First-principles data

According to HSE06+D3(BJ), Se6TiV2 (space group C2/m) (remark: doubtful: the cells may be in different spin or electronic states, so their differences needn't come from the stated change) has a density of states within about 0.2 eV of the Fermi level of 0.245 states/eV per atom, a spin polarisation near the Fermi level of 59.94 % and a largest spin moment on one atom of 1.566 μB.
At the LDA level, a two-dimensional crystal of HfS3Se3Zr2 (space group R3) (layer number N = 1) shows a computed smallest direct gap of 1.252 eV.
According to r2SCAN, Pt6Cu8SnPb (space group P-1) has a mean distance from Pb to its 12 nearest neighbours of 2.790 Å.
At the r2SCAN level, a (10-10)-oriented surface of AgIn3Ir2Y3 (space group P-62m) (6.6 Å slab) shows a mean distance to the nearest neighbour of 2.764 Å, a distance between the film's outermost nuclei of 5.162 Å and a shortest distance between two atoms of 2.740 Å.
At the PBEsol level, Ag4Ti (space group I4/m) shows a formation energy of 0.00 eV per atom.
According to PBEsol, the neutral point defect Au_Pd in AgAu3Pd3 (space group P6_3/m) (simulation box of 28 atoms) (remark: doubtful: the average over energy may be far from the value at the Fermi level itself, and can even change the other way) has a density of states within about 0.4 eV of the Fermi level of 0.623 states/eV per atom.
At the PBEsol level, the point defect Se_O (5-fold site) in NiO6PoSr2 (space group C2/m) (1 in every 18 substituted) shows a computed gap between filled and empty levels of 0.000 eV.
According to r2SCAN+rVV10+SOC, the point defect As_S (site 2 of 2) in Hf2S4Se2Ta (space group P-3m1) (1 in every 16 substituted) has a density of states within about 0.4 eV of the Fermi level of 0.253 states/eV per atom.
According to PET-OMat-S (machine-learned potential), a (100)-oriented surface of CsCuS (space group Cmcm) (7.9 Å slab) has a surface energy of 0.28 J/m².
According to r2SCAN+SOC, the point defect As_Si (next to 4 C) in CSi2 (space group I-4m2) (1 in every 20 substituted) has a substitution energy of 3.03 eV.
At the PBEsol level, the neutral point defect V_O (3-fold site) in CaNi2O8P2 (space group R-3) (simulation box of 52 atoms) shows a net spin moment of the cell of 0.000 μB and a largest spin moment on one atom of 1.568 μB.
At the HSE06 level, the point defect Pb_In in InLa3O6 (space group Cmc2_1) (1 in every 4 substituted) shows a computed widest gap near the Fermi level of 1.531 eV, a computed gap between filled and empty levels of 1.467 eV, a net spin moment of the cell of 1 μB and a largest spin moment on one atom of 0.291 μB.
According to HSE06, Cs4Pd2Se3Te (space group Pm) has a density of 5.324 g/cm³, a mean distance to the nearest neighbour of 2.976 Å, a lattice constant a of 7.855 Å, a lattice constant b of 3.894 Å, a lattice constant c of 11.31 Å and a β of the conventional cell of 90.43 °.
At the PBEsol level, the (100) surface of RbCl2 (space group I4/mmm) (6.7 Å film) shows a surface energy of 0.31 J/m².
When undoped NbO4Y (monoclinic fergusonite, C2/c) is measured, the band gap is 4.55 eV (powder, UV-vis diffuse reflectance). According to N12, the point defect Te_Nb in tetragonal NbO4Y (10% Te substitution) has a computed widest gap near the Fermi level of 1.618 eV and a computed gap between filled and empty levels of 0.492 eV.
According to r2SCAN, a (100)-oriented surface of Ag2CdSiTe4 (space group I-42m) (9.4 Å slab) has an electron affinity of 4.71 eV.